Q: What does PBE0 give for ordered Ge<sub>0.25</sub>Si<sub>0.75</sub> (P3m1) (+2.4% biaxial strain in the (0001) plane) (remark: doubtful: the step to a band edge, which was taken from another method's bands, may not hold here)?
A: The calculated bandgap energy is 1.6 eV.

Experiment gives unstrained CdTe (zinc blende, F-43m) a band gap of 1.5 eV.
Task: estimate the PBEsol result for CdTe (cadmium telluride) (P6<sub>4</sub>22) (+1% uniaxial strain along [0001]) (remark: doubtful: the gap is so narrow that the bands may be crossed or inverted).
Answer: calculated bandgap energy 0.0 eV

Q: What does TPSS give for Sn<sub>5</sub>MgO<sub>6</sub> (Pm) (at 7.5 GPa)?
A: The calculated bandgap energy is 0.3 eV.

Task: estimate the HSE06@PBE result for ZnSr<sub>2</sub>N<sub>2</sub> (I4/mmm) (+2% biaxial strain in the (001) plane, other dimensions held).
Answer: calculated bandgap energy 1.8 eV

Q: What does r2SCAN give for Y3AlO6 (R3) (+1.6% biaxial strain in the (0001) plane)?
A: The calculated bandgap energy is 5.0 eV.

Task: estimate the HSE03 result for BiSbTe3 (P21/m) (+1% biaxial strain in the (001) plane, other dimensions held).
Answer: calculated bandgap energy 0.4 eV

Q: What does optB88-vdW give for NbTaLi<sub>2</sub>O<sub>6</sub> (R-3) (-4.5% biaxial strain in the (11-20) plane, other dimensions held)?
A: The calculated bandgap energy is 2.9 eV.

Task: estimate the HSEsol result for TiZrSr<sub>2</sub>O<sub>6</sub> (I4/m).
Answer: calculated bandgap energy 4.2 eV

Task: estimate the HSE06 result for MoWSe<sub>2</sub>Te<sub>2</sub> (P3m1) (+1.5% biaxial strain in the (0001) plane).
Answer: calculated bandgap energy 0.9 eV

Q: What does HSE06 give for TiBi<sub>2</sub>ZnO<sub>6</sub> (P4mm)?
A: The calculated bandgap energy is 2.6 eV.

In experiments on MnTe (P63/mmc), the band gap is 1.3 eV (roughly, an indirect gap, at liquid-helium temperature, on a bulk sample).
Task: estimate the HSEsol result for MnTe (P63/mmc) (+2% uniaxial strain along [11-20], other dimensions held) (remark: not the ground state).
Answer: calculated bandgap energy 0.0 eV

Experiment gives GaP0.5As0.5 (alloy, F-43m) a band gap of 2.0 eV (300 K).
Task: estimate the LDA result for ordered GaP<sub>0.5</sub>As<sub>0.5</sub> (P3m1) (P3m1 order with 33% unlike pairs).
Answer: calculated bandgap energy 0.8 eV

Task: estimate the r2SCAN result for Pb<sub>2</sub>Fe (P4<sub>2</sub>/mnm).
Answer: calculated bandgap energy 0.0 eV

Q: What does PBE+D3(BJ) give for ordered Mg<sub>0.5</sub>Cd<sub>0.5</sub>S (R3m)?
A: The calculated bandgap energy is 1.8 eV.

Task: estimate the r2SCAN+SOC result for ordered Sn<sub>0.125</sub>Si<sub>0.875</sub>C (P3m1).
Answer: calculated bandgap energy 1.2 eV

Task: estimate the LDA result for a two-dimensional (2D) nanosheet of GaIn<sub>3</sub>Se<sub>3</sub>S (+1.5% biaxial strain in its plane).
Answer: calculated bandgap energy 1.1 eV